Computed values

Q: What does r²SCAN+rVV10 give for MnNi$_6$Sn (space group No. 123) (periodic 2/2 multilayer)?
A: The mean atomic volume is 12 A^3/atom.

Q: What does PBEsol give for FeZr$_2$ (space group No. 139)?
A: The mean atomic volume is 18 A^3/atom.
Measurements on FeZr2 (I4/mcm) find a volume of 19.01 Å³/atom (diffraction).

Task: estimate the vdW-DF2 result for AuLa$_2$LiO$_2$S$_2$ (space group No. 115).
Answer: mean atomic volume 20 A^3/atom

Task: estimate the r2SCAN result for AlTe (space group No. 194).
Answer: mean atomic volume 25 A^3/atom